First-principles data

[DFT-PBEsol] TiHf2N3 (I4/mmm): V/N = 10.8 Å^3/atom
[r²SCAN+rVV10] Bi3Ba6O2 (I4/mmm): V/N = 36.3 Å^3/atom
[DFT-r2SCAN] ordered Mg0.5Cd0.25Zn0.25Se (I-42m): V/N = 25.9 Å^3/atom
[r²SCANh] Al4CdAs4S (R3m): V/N = 23.2 Å^3/atom
[DFT-r2SCAN] Ga3YN4 (Cm): V/N = 13.0 Å^3/atom
[DFT-r2SCAN] Co3Si (P63/mmc): V/N = 10.6 Å^3/atom
[DFT-r2SCAN] Al4Ta11 (P2/m): V/N = 17.3 Å^3/atom
[DFT-r2SCAN] Al2TeSe2 (I41md): V/N = 28.9 Å^3/atom
[DFT-r2SCAN] rhombohedral Al4C3 (R-3m), nonmagnetic calculation: V/N = 11.5 Å^3/atom [experimental value: Al4C3 (R-3m): volume 11.42 Å³/atom (diffraction)]
[DFT-r2SCAN] YGeO (P21/m): V/N = 18.3 Å^3/atom
[DFT-r2SCAN] ZrPbS3 (Pnma): V/N = 24.6 Å^3/atom [experimental value: volume 23.63 Å³/atom (diffraction)]
[DFT-r2SCAN] RuCo3Sc4 (Im-3m): V/N = 15.6 Å^3/atom
[DFT-r2SCAN] ZnAl2GeN4 (Pmn21): V/N = 10.9 Å^3/atom
[r²SCAN+rVV10] CdZn4Se4S (I-4): V/N = 22.8 Å^3/atom
[DFT-r2SCAN] LaRa3O4 (C2/m): V/N = 21.5 Å^3/atom
[r²SCAN+rVV10] ScIBr2 (C2/m): V/N = 33.2 Å^3/atom
[r²SCAN0] Al16CdBa7O32 (P1): V/N = 14.5 Å^3/atom
[DFT-r2SCAN] K2Te2O5 (P21/c): V/N = 17.9 Å^3/atom
[r²SCAN+rVV10] Ag7Ba8LiTe8F8 (I-4m2): V/N = 24.5 Å^3/atom
[DFT-HSE06] ZnBeSi2N4 (Pc): V/N = 9.3 Å^3/atom
[DFT-r2SCAN] Sc2SrS4 (Pnma): V/N = 21.7 Å^3/atom [experimental value: volume 21.44 Å³/atom (diffraction)]
[r²SCAN+rVV10] HoCeSi (I4/mmm): V/N = 23.6 Å^3/atom
[DFT-r2SCAN] Zr3La2Ca3S12 (P-62m), nonmagnetic calculation: V/N = 22.9 Å^3/atom
[DFT-PBEsol] PdCa17Ba9O27 (P3m1): V/N = 15.6 Å^3/atom
[r²SCAN+rVV10] Bi4PbIn4 (I4/m): V/N = 29.2 Å^3/atom
[r²SCAN+rVV10] ordered In0.75Al0.25P (P-43m): V/N = 24.1 Å^3/atom
[DFT-r2SCAN] BiGa15Te8Se32 (I-4): V/N = 27.3 Å^3/atom
[DFT-r2SCAN] W3Ta13 (Amm2): V/N = 17.6 Å^3/atom
[r²SCAN+rVV10] Nb2Se (C2/m): V/N = 18.6 Å^3/atom [experimental value: volume 18.51 Å³/atom (diffraction)]
[B3LYP] Cu8Al7O13(BO3) (R3m), no spin: V/N = 10.3 Å^3/atom
[DFT-r2SCAN] Ca2Au9Zn3 (C2/c): V/N = 18.7 Å^3/atom
[DFT-r2SCAN] SrHCl (P4/nmm): V/N = 19.6 Å^3/atom [experimental value: volume 19.50 Å³/atom (diffraction)]